Relaxed structures from a DFT study of Fe on Zn's site in ZnTe (F-43m)

They can include metastable forms and reference structures, such as a clean host or a free molecule. Learned potentials proposed many of the starting structures, and made any amorphous part.

A periodic cell (FeTe64Zn63, charge +1, net moment 5 μB), relaxed in r2SCAN+rVV10:
128
Lattice="-12.1628 0 12.1628 0 12.1628 12.1628 -12.1628 12.1628 0" pbc="T T T"
Zn -3.058 3.059 0.023
Zn -6.081 6.083 0.012
Zn -9.104 9.107 0.022
Zn -6.086 3.051 3.047
Zn -9.117 6.081 3.047
Zn -3.048 6.088 3.047
Zn -6.079 9.118 3.047
Zn -3.06 0.03 3.06
Zn -0.024 3.06 3.058
Zn -12.142 9.107 3.059
Zn -9.107 12.147 3.056
Te -4.561 4.562 4.562
Te -7.601 7.601 4.562
Te -10.643 10.645 4.566
Te -13.679 13.68 4.569
Zn -6.082 0.017 6.082
Zn -9.116 3.051 6.077
Zn -3.047 3.051 6.085
Zn -12.151 6.083 6.082
Zn -6.082 6.086 6.081
Zn -0.013 6.084 6.081
Zn -15.201 9.126 6.088
Zn -9.116 9.118 6.084
Zn -3.048 9.119 6.078
Zn -12.161 12.164 6.1
Zn -6.082 12.154 6.081
Zn -9.124 15.203 6.087
Te -7.601 4.562 7.601
Te -10.642 7.604 7.605
Te -4.561 7.601 7.602
Te -13.684 10.641 7.605
Te -7.604 10.641 7.604
Te -16.721 13.683 7.605
Te -10.64 13.685 7.606
Te -13.683 16.721 7.605
Zn -9.104 0.03 9.103
Zn -12.141 3.058 9.106
Zn -6.077 3.051 9.115
Zn -15.201 6.089 9.124
Zn -9.116 6.088 9.115
Zn -3.047 6.081 9.116
Zn -18.238 9.126 9.125
Zn -12.162 9.127 9.124
Zn -6.085 9.118 9.115
Zn -0.022 9.107 9.104
Zn -3.056 12.146 9.107
Zn -15.201 12.165 9.125
Zn -9.125 12.163 9.125
Zn -12.164 15.203 9.125
Zn -6.088 15.203 9.123
Zn -9.124 18.239 9.124
Te -10.645 4.566 10.646
Te -13.684 7.605 10.642
Te -7.604 7.604 10.642
Te -16.721 10.641 10.642
Te -10.643 10.643 10.643
Te -4.566 10.645 10.644
Te -19.757 13.68 10.646
Te -13.682 13.682 10.643
Te -7.605 13.685 10.641
Te -16.721 16.721 10.643
Te -10.641 16.721 10.642
Te -13.68 19.758 10.645
Zn -9.106 3.06 12.139
Zn -3.059 9.107 12.139
Zn -12.163 6.102 12.163
Zn -6.082 6.083 12.15
Zn -15.201 9.127 12.164
Zn -9.125 9.127 12.161
Zn -18.226 12.165 12.165
Zn -12.163 12.165 12.163
Zn -6.1 12.164 12.161
Zn -15.201 15.203 12.162
Zn -9.125 15.203 12.164
Zn -12.163 18.23 12.163
Fe -12.162 24.314 12.166
Te -13.68 4.566 13.681
Te -16.721 7.604 13.684
Te -10.641 7.605 13.685
Te -19.759 10.645 13.682
Te -13.682 10.643 13.683
Te -7.604 10.642 13.684
Te -22.827 13.664 13.662
Te -16.72 13.684 13.685
Te -10.643 13.682 13.683
Te -4.569 13.681 13.681
Te -19.765 16.722 13.686
Te -13.684 16.721 13.685
Te -7.604 16.721 13.684
Te -16.724 19.763 13.686
Te -10.645 19.758 13.681
Te -13.675 22.816 13.674
Zn -9.125 6.09 15.201
Zn -12.164 9.127 15.201
Zn -6.089 9.127 15.201
Zn -15.201 12.163 15.201
Zn -9.125 12.165 15.2
Zn -18.239 15.202 15.202
Zn -12.162 15.203 15.2
Zn -15.202 18.239 15.201
Te -13.683 7.604 16.721
Te -16.721 10.641 16.721
Te -10.641 10.642 16.721
Te -19.764 13.684 16.725
Te -13.685 13.685 16.721
Te -7.604 13.683 16.722
Te -22.803 16.722 16.724
Te -16.725 16.723 16.725
Te -10.642 16.721 16.721
Te -19.765 19.764 16.724
Te -13.686 19.763 16.725
Te -16.724 22.803 16.724
Zn -9.125 9.127 18.237
Zn -12.165 12.164 18.226
Zn -15.202 15.203 18.238
Zn -18.244 18.248 18.244
Te -13.682 10.645 19.76
Te -16.724 13.685 19.765
Te -10.645 13.681 19.757
Te -19.763 16.723 19.764
Te -13.685 16.722 19.766
Te -22.802 19.763 19.764
Te -16.723 19.764 19.765
Te -19.764 22.803 19.765
Te -13.659 13.659 22.831
Te -16.722 16.722 22.803
Te -19.763 19.763 22.803
Te -22.815 22.817 22.816

A periodic cell (FeTe27Zn26, charge +1, net moment 5 μB), relaxed in HSE06:
54
Lattice="9.1221 0 -9.1221 0 9.1221 -9.1221 9.1221 9.1221 0" pbc="T T T"
Te 10.619 10.612 -16.749
Te 13.677 13.674 -16.719
Te 16.722 16.719 -16.724
Te 10.642 7.605 -13.677
Te 7.61 10.638 -13.671
Te 13.683 10.648 -13.683
Te 10.646 13.675 -13.688
Te 16.72 13.674 -13.678
Te 13.683 16.718 -13.682
Zn 6.092 6.092 -12.151
Zn 12.158 12.161 -12.156
Zn 9.126 9.125 -12.148
Te 10.64 4.569 -10.64
Te 7.604 7.6 -10.64
Te 13.678 7.605 -10.642
Te 4.572 10.638 -10.634
Te 10.642 10.64 -10.642
Te 16.744 10.616 -10.62
Te 7.607 13.676 -10.637
Te 13.687 13.674 -10.645
Te 10.644 16.72 -10.641
Zn 6.071 3.062 -9.087
Zn 3.065 6.068 -9.087
Zn 9.123 6.096 -9.121
Zn 6.095 9.125 -9.118
Zn 12.15 9.124 -9.124
Zn 9.122 12.155 -9.121
Fe 9.12 18.222 -9.123
Te 7.605 4.569 -7.602
Te 4.567 7.607 -7.601
Te 10.639 7.599 -7.604
Te 7.601 10.64 -7.601
Te 13.672 10.637 -7.61
Te 10.636 13.675 -7.606
Zn 6.064 0.052 -6.06
Zn 3.043 3.052 -6.078
Zn 9.094 3.061 -6.069
Zn 0.031 6.068 -6.056
Zn 6.078 6.088 -6.074
Zn 12.154 6.092 -6.09
Zn 3.055 9.112 -6.065
Zn 9.119 9.124 -6.093
Zn 6.088 12.161 -6.085
Te 4.56 4.558 -4.561
Te 7.602 7.606 -4.565
Te 10.633 10.637 -4.571
Zn 3.06 0.052 -3.058
Zn 9.095 6.068 -3.063
Zn 6.067 9.112 -3.054
Zn 0.032 3.062 -3.05
Zn 6.081 3.053 -3.041
Zn 3.046 6.088 -3.043
Zn 3.052 3.061 -0.029
Zn 6.058 6.067 -0.028

A periodic cell (FeTe27Zn26, net moment 4 μB), relaxed in HSE06:
54
Lattice="9.1221 0 -9.1221 0 9.1221 -9.1221 9.1221 9.1221 0" pbc="T T T"
Te 10.646 10.64 -16.725
Te 13.675 13.673 -16.724
Te 16.696 16.704 -16.71
Zn 9.124 6.084 -15.195
Zn 12.164 9.135 -15.203
Zn 15.204 12.17 -15.202
Te 10.642 7.601 -13.686
Te 7.605 10.641 -13.684
Te 13.681 10.641 -13.684
Te 10.641 13.676 -13.687
Te 16.726 13.677 -13.679
Te 13.683 16.725 -13.682
Zn 9.124 3.047 -12.158
Zn 6.083 6.088 -12.161
Zn 12.16 6.087 -12.161
Zn 9.124 9.128 -12.162
Zn 15.201 9.135 -12.163
Zn 12.164 12.169 -12.161
Te 10.671 16.705 -10.655
Te 10.641 4.556 -10.64
Te 7.601 7.6 -10.642
Te 13.682 7.599 -10.645
Te 4.564 10.645 -10.642
Te 10.643 10.641 -10.642
Te 16.716 10.642 -10.644
Te 7.603 13.686 -10.641
Te 13.689 13.676 -10.64
Zn 6.085 3.046 -9.121
Zn 12.159 3.044 -9.119
Zn 3.055 6.079 -9.117
Zn 9.123 6.087 -9.12
Zn 15.19 6.077 -9.121
Zn 6.081 9.128 -9.12
Zn 12.166 9.128 -9.12
Zn 9.123 12.17 -9.12
Fe 9.118 18.213 -9.124
Te 7.603 4.556 -7.602
Te 4.563 7.599 -7.597
Te 10.643 7.6 -7.601
Te 7.601 10.642 -7.601
Te 13.681 10.645 -7.601
Te 10.641 13.685 -7.601
Zn 6.076 0.012 -6.075
Zn 3.038 3.049 -6.078
Zn 9.124 3.045 -6.083
Zn 6.087 6.087 -6.079
Zn 12.164 6.087 -6.08
Zn 9.122 9.128 -6.079
Te 4.561 4.561 -4.561
Te 7.602 7.602 -4.555
Te 10.639 10.641 -4.558
Zn 3.049 0.013 -3.043
Zn 6.087 3.049 -3.04
Zn 9.124 6.084 -3.045

A periodic cell (FeTe27Zn26, charge -1, net moment 3 μB), relaxed in HSE06:
54
Lattice="9.1221 0 -9.1221 0 9.1221 -9.1221 9.1221 9.1221 0" pbc="T T T"
Zn 12.139 12.145 -18.21
Zn 15.219 15.224 -18.205
Te 10.624 10.622 -16.74
Te 13.675 13.674 -16.731
Te 16.739 16.732 -16.74
Zn 12.144 9.162 -15.222
Zn 9.155 12.146 -15.226
Zn 15.196 12.176 -15.193
Zn 12.171 15.203 -15.195
Zn 18.209 15.225 -15.218
Zn 15.226 18.212 -15.224
Te 10.643 7.596 -13.695
Te 7.595 10.642 -13.696
Te 13.681 10.634 -13.685
Te 10.636 13.674 -13.69
Te 16.733 13.677 -13.677
Te 13.683 16.733 -13.682
Zn 12.161 6.096 -12.157
Zn 9.122 9.129 -12.177
Zn 6.088 12.166 -12.156
Zn 12.172 12.176 -12.169
Zn 15.198 15.203 -12.167
Zn 15.222 9.164 -12.142
Zn 18.212 12.147 -12.136
Zn 9.159 15.223 -12.147
Zn 12.142 18.213 -12.139
Te 10.648 4.551 -10.648
Te 7.6 7.599 -10.643
Te 13.697 7.598 -10.642
Te 4.548 10.643 -10.649
Te 10.644 10.641 -10.643
Te 16.742 10.62 -10.625
Te 7.599 13.695 -10.643
Te 13.688 13.677 -10.632
Te 10.625 16.732 -10.628
Zn 15.229 12.146 -9.154
Zn 12.147 15.226 -9.157
Zn 9.123 6.073 -9.12
Zn 6.066 9.13 -9.121
Zn 12.18 9.13 -9.119
Zn 9.123 12.184 -9.12
Fe 9.122 18.23 -9.122
Te 7.595 4.551 -7.596
Te 4.549 7.595 -7.601
Te 10.643 7.599 -7.601
Te 7.6 10.641 -7.599
Te 13.697 10.643 -7.596
Te 10.644 13.695 -7.599
Zn 6.087 6.096 -6.082
Zn 9.124 9.13 -6.064
Zn 12.159 12.164 -6.084
Te 4.56 4.559 -4.561
Te 7.602 7.599 -4.545
Te 10.647 10.643 -4.545

A periodic cell (FeTe27Zn26, charge +2), relaxed in HSE06:
54
Lattice="9.1221 0 -9.1221 0 9.1221 -9.1221 9.1221 9.1221 0" pbc="T T T"
Te 10.495 10.5 -16.876
Te 16.766 16.798 -16.766
Te 13.679 13.66 -16.726
Te 10.642 7.611 -13.673
Te 7.612 10.628 -13.665
Te 13.683 10.632 -13.684
Te 10.64 13.661 -13.687
Te 16.722 13.661 -13.682
Te 13.681 16.686 -13.685
Zn 12.156 12.145 -12.159
Zn 6.101 6.077 -12.143
Zn 9.126 9.118 -12.136
Te 10.64 4.571 -10.64
Te 7.603 7.592 -10.641
Te 13.67 7.609 -10.642
Te 4.581 10.629 -10.633
Te 10.641 10.634 -10.643
Te 7.613 13.671 -10.632
Te 13.684 13.661 -10.644
Te 10.604 16.799 -10.596
Te 16.86 10.517 -10.502
Zn 6.076 3.054 -9.059
Zn 3.071 6.069 -9.065
Zn 9.122 6.102 -9.122
Zn 6.109 9.119 -9.119
Zn 12.136 9.118 -9.126
Zn 9.121 12.138 -9.123
Fe 9.111 18.114 -9.132
Te 7.605 4.572 -7.604
Te 4.574 7.611 -7.601
Te 10.639 7.592 -7.605
Te 7.601 10.634 -7.603
Te 13.661 10.628 -7.612
Te 10.629 13.669 -7.614
Zn 9.068 3.047 -6.081
Zn 3.042 3.061 -6.078
Zn 0.053 6.069 -6.052
Zn 6.069 6.088 -6.065
Zn 12.143 6.074 -6.102
Zn 3.035 9.102 -6.088
Zn 9.118 9.118 -6.107
Zn 6.086 12.145 -6.088
Zn 6.037 0.078 -6.036
Te 4.56 4.549 -4.562
Te 7.603 7.609 -4.571
Te 10.631 10.628 -4.581
Zn 3.087 0.078 -3.085
Zn 3.055 6.088 -3.054
Zn 9.075 6.071 -3.066
Zn 0.06 3.053 -3.045
Zn 6.081 3.061 -3.043
Zn 6.086 9.101 -3.035
Zn 3.042 3.047 -0.058
Zn 6.055 6.07 -0.051

A periodic cell (FeTe27Zn26, charge -2, net moment 2 μB), relaxed in HSE06:
54
Lattice="9.1221 0 -9.1221 0 9.1221 -9.1221 9.1221 9.1221 0" pbc="T T T"
Zn 12.154 12.155 -18.207
Zn 15.222 15.224 -18.216
Te 10.644 10.638 -16.72
Te 13.692 13.688 -16.724
Te 16.743 16.745 -16.745
Zn 12.149 9.148 -15.214
Zn 9.157 12.155 -15.21
Zn 15.19 12.16 -15.2
Zn 12.162 15.199 -15.203
Zn 18.205 15.222 -15.229
Zn 15.222 18.218 -15.224
Te 10.645 7.596 -13.692
Te 7.604 10.641 -13.685
Te 13.688 10.632 -13.678
Te 10.641 13.688 -13.674
Te 16.727 13.681 -13.685
Te 13.681 16.739 -13.684
Zn 12.156 6.087 -12.156
Zn 9.127 9.123 -12.171
Zn 6.09 12.166 -12.152
Zn 12.165 12.16 -12.176
Zn 15.195 15.2 -12.17
Zn 15.216 9.146 -12.15
Zn 18.208 12.147 -12.15
Zn 9.148 15.223 -12.144
Zn 12.142 18.218 -12.143
Te 10.646 4.546 -10.64
Te 7.604 7.6 -10.639
Te 13.695 7.596 -10.644
Te 4.558 10.642 -10.639
Te 10.649 10.64 -10.641
Te 16.734 10.625 -10.633
Te 7.609 13.698 -10.634
Te 13.68 13.68 -10.638
Te 10.619 16.744 -10.624
Zn 15.217 12.146 -9.159
Zn 12.136 15.223 -9.161
Fe 9.132 0.021 -9.111
Zn 9.124 6.072 -9.12
Zn 6.071 9.122 -9.116
Zn 12.172 9.122 -9.128
Zn 9.118 12.167 -9.125
Te 7.603 4.546 -7.597
Te 4.55 7.597 -7.598
Te 10.645 7.604 -7.598
Te 7.602 10.64 -7.596
Te 13.691 10.641 -7.599
Te 10.638 13.697 -7.606
Zn 6.086 6.087 -6.088
Zn 9.115 9.122 -6.072
Zn 12.153 12.166 -6.091
Te 4.565 4.559 -4.556
Te 10.646 10.64 -4.554
Te 7.6 7.596 -4.55

A periodic cell (FeTe27Zn26, charge -4), relaxed in HSE06:
54
Lattice="9.1221 0 -9.1221 0 9.1221 -9.1221 9.1221 9.1221 0" pbc="T T T"
Zn 12.089 12.082 -18.135
Zn 15.291 15.297 -18.099
Te 10.494 10.482 -16.886
Te 16.876 16.927 -16.882
Te 13.668 13.675 -16.75
Zn 12.094 9.251 -15.284
Zn 9.255 12.078 -15.28
Zn 18.104 15.299 -15.299
Zn 15.275 18.145 -15.27
Zn 15.174 12.208 -15.177
Zn 12.183 15.172 -15.201
Te 10.632 7.602 -13.731
Te 13.686 10.643 -13.691
Te 7.595 10.653 -13.713
Te 10.641 13.68 -13.709
Te 16.745 13.684 -13.675
Te 13.702 16.704 -13.697
Zn 9.134 9.139 -12.204
Zn 12.203 12.21 -12.197
Zn 15.208 15.177 -12.178
Zn 12.146 6.132 -12.145
Zn 15.281 9.25 -12.095
Zn 18.128 12.076 -12.105
Zn 6.117 12.189 -12.135
Zn 9.268 15.292 -12.091
Zn 12.127 18.138 -12.133
Te 10.652 4.521 -10.664
Te 4.541 10.65 -10.664
Te 7.614 7.598 -10.643
Te 13.728 7.603 -10.633
Te 10.651 10.664 -10.649
Te 13.715 13.685 -10.635
Te 7.608 13.76 -10.643
Te 16.892 10.474 -10.5
Te 10.516 16.918 -10.528
Zn 15.29 12.076 -9.259
Zn 12.086 15.295 -9.278
Zn 9.128 6.028 -9.124
Zn 6.05 9.139 -9.122
Zn 12.207 9.138 -9.128
Zn 9.129 12.243 -9.124
Fe 9.143 18.236 -9.14
Te 7.598 4.515 -7.599
Te 4.527 7.599 -7.622
Te 10.646 7.593 -7.611
Te 7.603 10.665 -7.603
Te 13.719 10.654 -7.598
Te 10.65 13.76 -7.609
Zn 6.112 6.124 -6.109
Zn 12.145 12.187 -6.118
Zn 9.125 9.135 -6.05
Te 4.566 4.579 -4.566
Te 7.618 7.603 -4.528
Te 10.665 10.651 -4.549

A periodic cell (FeTe27Zn26, charge -4), relaxed in HSE06:
54
Lattice="9.1221 0 -9.1221 0 9.1221 -9.1221 9.1221 9.1221 0" pbc="T T T"
Zn 12.153 12.156 -18.208
Zn 15.238 15.217 -18.203
Te 16.762 16.781 -16.764
Te 10.653 10.628 -16.726
Te 13.692 13.697 -16.725
Zn 9.176 12.156 -15.223
Zn 15.2 12.169 -15.19
Zn 18.213 15.228 -15.238
Zn 15.241 18.229 -15.231
Te 10.651 7.602 -13.708
Te 13.688 10.641 -13.686
Te 7.611 10.664 -13.696
Te 10.666 13.703 -13.691
Te 16.733 13.708 -13.695
Te 13.694 16.745 -13.689
Zn 6.104 6.083 -12.155
Zn 12.157 6.093 -12.164
Zn 9.144 9.116 -12.183
Zn 18.201 12.139 -12.168
Zn 12.187 12.17 -12.173
Zn 9.164 15.215 -12.154
Zn 12.151 18.229 -12.153
Te 10.643 4.545 -10.657
Te 16.727 10.629 -10.653
Te 10.654 10.671 -10.66
Te 7.609 7.638 -10.648
Te 13.703 7.598 -10.645
Te 4.563 10.662 -10.649
Te 7.611 13.725 -10.644
Te 13.691 13.705 -10.643
Te 10.628 16.765 -10.629
Zn 12.174 9.121 -9.153
Zn 15.23 12.146 -9.167
Zn 12.155 15.228 -9.157
Fe 9.141 0.058 -9.143
Zn 9.123 6.08 -9.144
Zn 6.081 9.122 -9.112
Zn 9.13 12.189 -9.131
Te 7.615 4.554 -7.608
Te 4.557 7.607 -7.6
Te 10.649 7.622 -7.618
Te 13.701 10.644 -7.613
Te 7.597 10.684 -7.606
Te 10.647 13.72 -7.611
Zn 6.095 6.093 -6.092
Zn 12.165 6.081 -6.101
Zn 3.046 9.119 -6.085
Zn 9.104 9.121 -6.098
Zn 12.156 12.161 -6.11
Te 4.56 4.568 -4.571
Te 7.607 7.608 -4.554
Te 10.647 10.648 -4.573
Zn 6.099 3.061 -3.036
Zn 6.09 9.123 -3.038

A periodic cell (FeTe27Zn26, charge +2, net moment 4 μB), relaxed in HSE06 with forces of up to 0.14 eV/Å left:
54
Lattice="9.1221 0 -9.1221 0 9.1221 -9.1221 9.1221 9.1221 0" pbc="T T T"
Te 10.627 10.619 -16.74
Te 13.678 13.671 -16.716
Te 16.705 16.707 -16.705
Te 10.645 7.6 -13.671
Te 7.606 10.634 -13.665
Te 13.682 10.651 -13.683
Te 10.651 13.671 -13.687
Te 16.716 13.672 -13.678
Te 13.683 16.707 -13.682
Zn 6.09 6.096 -12.153
Zn 12.156 12.171 -12.153
Zn 9.125 9.129 -12.146
Te 10.662 16.707 -10.658
Te 10.642 4.561 -10.641
Te 7.604 7.591 -10.639
Te 13.672 7.598 -10.645
Te 4.58 10.634 -10.638
Te 10.64 10.636 -10.64
Te 16.734 10.625 -10.63
Te 7.605 13.672 -10.639
Te 13.687 13.672 -10.648
Zn 6.059 3.068 -9.081
Zn 3.071 6.071 -9.085
Zn 9.123 6.096 -9.121
Zn 6.098 9.13 -9.118
Zn 12.148 9.128 -9.124
Zn 9.122 12.167 -9.121
Fe 9.119 18.208 -9.124
Te 7.603 4.561 -7.601
Te 4.573 7.6 -7.597
Te 10.639 7.59 -7.604
Te 7.603 10.636 -7.603
Te 13.663 10.633 -7.605
Te 10.638 13.671 -7.604
Zn 3.041 3.061 -6.08
Zn 9.089 3.068 -6.058
Zn 0.033 6.071 -6.051
Zn 6.076 6.087 -6.072
Zn 12.156 6.096 -6.088
Zn 3.062 9.116 -6.058
Zn 9.12 9.128 -6.095
Zn 6.09 12.171 -6.087
Zn 6.05 0.062 -6.047
Te 4.56 4.549 -4.561
Te 7.599 7.598 -4.57
Te 10.638 10.633 -4.579
Zn 3.074 0.062 -3.071
Zn 0.038 3.068 -3.062
Zn 9.094 6.071 -3.068
Zn 6.061 9.115 -3.061
Zn 6.083 3.063 -3.04
Zn 3.048 6.087 -3.046
Zn 3.063 3.068 -0.034
Zn 6.053 6.071 -0.03

A periodic cell (FeTe27Zn26, charge -4, net moment 2 μB), relaxed in HSE06:
54
Lattice="9.1221 0 -9.1221 0 9.1221 -9.1221 9.1221 9.1221 0" pbc="T T T"
Zn 12.148 12.152 -18.203
Zn 15.231 15.215 -18.205
Te 16.754 16.767 -16.755
Te 10.649 10.627 -16.712
Te 13.681 13.689 -16.711
Zn 12.161 9.139 -15.2
Zn 9.162 12.154 -15.212
Zn 15.195 12.16 -15.194
Zn 18.217 15.237 -15.228
Zn 15.227 18.219 -15.229
Te 10.661 7.596 -13.682
Te 7.609 10.65 -13.687
Te 13.686 10.648 -13.678
Te 10.66 13.689 -13.682
Te 16.732 13.701 -13.682
Te 13.685 16.742 -13.68
Zn 6.082 6.082 -12.163
Zn 9.125 9.122 -12.177
Zn 18.196 12.141 -12.151
Zn 6.085 12.164 -12.157
Zn 12.173 12.159 -12.167
Zn 9.158 15.215 -12.137
Zn 12.135 18.221 -12.141
Te 10.647 4.53 -10.642
Te 7.606 7.614 -10.632
Te 13.707 7.588 -10.643
Te 16.724 10.613 -10.644
Te 4.553 10.653 -10.634
Te 10.647 10.663 -10.647
Te 7.599 13.706 -10.643
Te 13.687 13.701 -10.629
Te 10.608 16.769 -10.614
Zn 12.162 9.101 -9.15
Zn 15.22 12.141 -9.169
Zn 12.136 15.24 -9.151
Fe 9.127 0.046 -9.116
Zn 9.107 6.044 -9.136
Zn 6.062 9.126 -9.117
Zn 9.114 12.174 -9.129
Te 7.603 4.531 -7.594
Te 4.559 7.598 -7.58
Te 10.639 7.604 -7.609
Te 13.695 10.637 -7.611
Te 7.592 10.667 -7.598
Te 10.648 13.709 -7.598
Zn 6.09 6.062 -6.084
Zn 12.156 6.081 -6.089
Zn 9.094 9.104 -6.088
Zn 12.15 12.152 -6.096
Te 4.565 4.549 -4.559
Te 10.633 10.639 -4.553
Te 7.603 7.592 -4.538
Zn 3.036 6.058 -3.033
Zn 6.086 9.112 -3.037

A periodic cell (FeTe27Zn26, charge +1, net moment 5 μB), relaxed in DD-RSH-CAM:
54
Lattice="9.1221 0 -9.1221 0 9.1221 -9.1221 9.1221 9.1221 0" pbc="T T T"
Te 10.633 10.628 -16.733
Te 13.677 13.675 -16.717
Te 16.721 16.713 -16.722
Te 10.641 7.606 -13.674
Te 7.61 10.638 -13.669
Te 13.683 10.651 -13.683
Te 10.649 13.675 -13.688
Te 16.717 13.675 -13.677
Te 13.683 16.719 -13.682
Zn 6.091 6.094 -12.153
Zn 12.157 12.161 -12.154
Zn 9.125 9.124 -12.146
Te 10.64 4.573 -10.639
Te 7.603 7.6 -10.64
Te 13.675 7.607 -10.641
Te 4.574 10.638 -10.634
Te 10.642 10.641 -10.642
Te 16.731 10.63 -10.634
Te 7.608 13.674 -10.637
Te 13.688 13.675 -10.648
Te 10.644 16.713 -10.642
Zn 6.065 3.066 -9.083
Zn 3.07 6.062 -9.085
Zn 9.123 6.098 -9.121
Zn 6.097 9.125 -9.119
Zn 12.148 9.124 -9.123
Zn 9.122 12.152 -9.121
Fe 9.12 18.22 -9.123
Te 7.605 4.573 -7.603
Te 4.57 7.608 -7.602
Te 10.64 7.6 -7.603
Te 7.601 10.64 -7.601
Te 13.67 10.637 -7.609
Te 10.636 13.673 -7.607
Zn 6.061 0.048 -6.058
Zn 3.042 3.05 -6.078
Zn 9.088 3.065 -6.062
Zn 0.034 6.061 -6.051
Zn 6.078 6.087 -6.074
Zn 12.155 6.094 -6.088
Zn 3.061 9.104 -6.06
Zn 9.12 9.124 -6.096
Zn 6.089 12.161 -6.087
Te 4.56 4.559 -4.561
Te 7.603 7.607 -4.568
Te 10.633 10.637 -4.573
Zn 3.063 0.049 -3.06
Zn 0.037 3.066 -3.056
Zn 9.091 6.062 -3.067
Zn 6.062 9.105 -3.06
Zn 6.081 3.051 -3.041
Zn 3.046 6.086 -3.044
Zn 3.058 3.065 -0.034
Zn 6.054 6.061 -0.032

A periodic cell (FeTe27Zn26, net moment 4 μB), relaxed in DD-RSH-CAM with forces of up to 0.15 eV/Å left:
54
Lattice="9.1221 0 -9.1221 0 9.1221 -9.1221 9.1221 9.1221 0" pbc="T T T"
Te 10.666 10.663 -16.703
Te 13.675 13.674 -16.72
Te 16.675 16.681 -16.687
Zn 9.126 6.077 -15.189
Zn 12.17 9.131 -15.196
Zn 15.205 12.168 -15.203
Te 10.643 7.601 -13.684
Te 7.605 10.643 -13.682
Te 13.681 10.646 -13.684
Te 10.644 13.677 -13.687
Te 16.723 13.678 -13.679
Te 13.683 16.721 -13.682
Zn 9.126 3.052 -12.164
Zn 6.084 6.088 -12.16
Zn 12.16 6.086 -12.162
Zn 9.123 9.127 -12.161
Zn 15.195 9.131 -12.169
Zn 12.163 12.168 -12.161
Te 16.695 10.666 -10.666
Te 10.692 16.682 -10.678
Te 10.641 4.559 -10.64
Te 7.602 7.601 -10.641
Te 13.68 7.599 -10.645
Te 4.566 10.647 -10.642
Te 10.642 10.642 -10.641
Te 7.603 13.685 -10.641
Te 13.689 13.676 -10.644
Zn 12.165 3.049 -9.122
Zn 6.079 3.052 -9.118
Zn 3.061 6.071 -9.114
Zn 9.123 6.087 -9.12
Zn 15.184 6.07 -9.124
Zn 6.081 9.128 -9.12
Zn 12.165 9.128 -9.12
Zn 9.123 12.168 -9.12
Fe 9.118 18.214 -9.124
Te 7.603 4.559 -7.601
Te 4.565 7.599 -7.596
Te 10.642 7.601 -7.601
Te 7.602 10.642 -7.602
Te 13.68 10.646 -7.601
Te 10.641 13.684 -7.601
Zn 6.07 0.015 -6.068
Zn 3.038 3.049 -6.078
Zn 9.121 3.051 -6.077
Zn 6.087 6.086 -6.078
Zn 12.163 6.088 -6.08
Zn 9.122 9.127 -6.08
Te 4.561 4.561 -4.561
Te 7.602 7.602 -4.557
Te 10.639 10.643 -4.56
Zn 9.122 6.077 -3.051
Zn 3.055 0.015 -3.05
Zn 6.086 3.049 -3.04

A periodic cell (FeTe27Zn26, charge -1, net moment 3 μB), relaxed in DD-RSH-CAM:
54
Lattice="9.1221 0 -9.1221 0 9.1221 -9.1221 9.1221 9.1221 0" pbc="T T T"
Zn 12.142 12.147 -18.212
Zn 15.216 15.22 -18.208
Te 10.634 10.634 -16.73
Te 13.675 13.675 -16.73
Te 16.725 16.72 -16.726
Zn 12.146 9.161 -15.22
Zn 9.153 12.148 -15.223
Zn 15.196 12.175 -15.194
Zn 12.17 15.203 -15.196
Zn 18.211 15.221 -15.215
Zn 15.222 18.214 -15.22
Te 10.644 7.596 -13.695
Te 7.594 10.644 -13.695
Te 13.681 10.634 -13.684
Te 10.636 13.675 -13.69
Te 16.732 13.677 -13.677
Te 13.683 16.732 -13.682
Zn 12.161 6.095 -12.157
Zn 9.122 9.129 -12.178
Zn 6.086 12.166 -12.157
Zn 12.172 12.175 -12.168
Zn 15.199 15.203 -12.166
Zn 15.221 9.162 -12.144
Zn 18.214 12.149 -12.14
Zn 9.157 15.22 -12.149
Zn 12.146 18.215 -12.143
Te 10.649 4.551 -10.648
Te 7.601 7.601 -10.642
Te 13.697 7.597 -10.643
Te 4.549 10.645 -10.649
Te 10.643 10.641 -10.643
Te 16.731 10.633 -10.635
Te 7.598 13.695 -10.644
Te 13.688 13.678 -10.633
Te 10.639 16.72 -10.641
Zn 15.226 12.148 -9.152
Zn 12.15 15.222 -9.155
Zn 9.123 6.071 -9.121
Zn 6.065 9.129 -9.121
Zn 12.181 9.129 -9.12
Zn 9.123 12.184 -9.12
Fe 9.122 18.228 -9.122
Te 7.594 4.551 -7.595
Te 4.549 7.595 -7.599
Te 10.643 7.6 -7.601
Te 7.6 10.641 -7.6
Te 13.697 10.645 -7.595
Te 10.646 13.694 -7.598
Zn 6.086 6.095 -6.082
Zn 9.124 9.129 -6.063
Zn 12.16 12.165 -6.083
Te 4.561 4.56 -4.561
Te 7.6 7.598 -4.546
Te 10.648 10.645 -4.546
